Calculated properties

r²SCAN gives Ni2GaAs (Pmn21) a heat of formation of -0.3 eV/atom. Experiment gives MgO (Fm-3m) a formation enthalpy of -601.7 kJ/mol, or -3.118 eV/atom (298 K, Kubaschewski thermochemical tables). GGA-PBEsol gives MgO (Fm-3m) a heat of formation of -2.8 eV/atom. GGA-PBE gives Cs2Zn2B2AsP3O16 (P1) (remark: doubtful: it includes the strain energy of another functional's geometry) a heat of formation of -2.0 eV/atom. r²SCAN predicts that Ta2Mo2S5Te3 (Cm) (remark: doubtful: it includes the strain energy of another functional's geometry) has a heat of formation of -0.8 eV/atom. GGA-PBEsol predicts that Al2SnO5 (Cmcm) has a heat of formation of -2.5 eV/atom. LDA predicts that orthorhombic MnCoSi (Pnma) (remark: doubtful: it includes the strain energy of another functional's geometry) has a heat of formation of -0.4 eV/atom. Experimentally, LaIn3 (Pm-3m) has a formation enthalpy of -49.94 kcal/mol (AuCu3 type, 298 K, DTA). SevenNet-l3i5 (machine-learned potential) gives LaIn3 (Pm-3m) a heat of formation of -0.5 eV/atom. PET-OMAD-S (machine-learned potential) predicts that CaAs3 (C2/m) has a heat of formation of -0.6 eV/atom. GGA-PBE gives Ti2Mo2CN (I-4m2) a heat of formation of -0.6 eV/atom. When ZrTiO4 (Pbcn) is measured, the formation enthalpy is -2024.1 kJ/mol, or -3.4964 eV/atom (298 K). LDA predicts that ZrTiO4 (Pc) has a heat of formation of -3.6 eV/atom. PET-OMat-S (machine-learned potential) gives a sheet of Sb8Se6Te5S a heat of formation of -0.2 eV/atom. Measurements on PdSn4 (Ccce) find a formation enthalpy of -135 kJ/mol. GGA-PBE predicts that PdSn4 (Ccce) (remark: doubtful: it includes the strain energy of another functional's geometry) has a heat of formation of -0.2 eV/atom. As measured, GaN (P63mc) has a formation enthalpy of -37.7 kcal/mol (standard heat of formation extracted from N2 equilibrium pressure curve, equilibrium N2 pressure). GGA-PBE predicts that zinc-blende GaN (F-43m) has a heat of formation of -0.5 eV/atom. Experimentally, TiCl3 (R-3) has a formation enthalpy of -711.3 kJ/mol (powder, 298.15 K, heats of solution in aqueous hydrofluoric acid). MACE-MPA-0 (machine-learned potential) predicts that α-TiCl3 (R-3) (remark: doubtful: it includes the strain energy of another functional's geometry) has a heat of formation of -1.7 eV/atom. r²SCAN+D3(BJ) predicts that NbW3Se3S5 (Pm) has a heat of formation of -0.8 eV/atom. GGA-PBEsol predicts that ZrTiSi4 (F222) has a heat of formation of -0.6 eV/atom. GGA-PBE predicts that Pd3IrPt2Ge3 (Pm) (remark: doubtful: it includes the strain energy of another functional's geometry) has a heat of formation of -0.4 eV/atom. PET-OMAD-S (machine-learned potential) predicts that GeSn3Si2N8 (Pm) has a heat of formation of -0.3 eV/atom. LDA gives IrNiSi2 (Pmn21) (remark: doubtful: it includes the strain energy of another functional's geometry) a heat of formation of -0.7 eV/atom. r²SCAN+D3(BJ)-ATM gives In3Ga5Te2Se2S4 (P3m1) a heat of formation of -0.6 eV/atom. GGA-PBEsol gives HfZrGe2O8 (P2) a heat of formation of -2.6 eV/atom. r²SCAN+D3(BJ) gives W3MoS4Te2Se2 (Pm) a heat of formation of -0.7 eV/atom. In experiments on TaN (hexagonal), the formation enthalpy is -251 kJ/mol, or -1.3 eV/atom (298 K). AM05 predicts that TaN (P63/mmc) (remark: doubtful: it includes the strain energy of another functional's geometry) has a heat of formation of -1.4 eV/atom. LDA predicts that Al2InGa9Se3S9 (P31m) (remark: doubtful: it includes the strain energy of another functional's geometry) has a heat of formation of -0.7 eV/atom.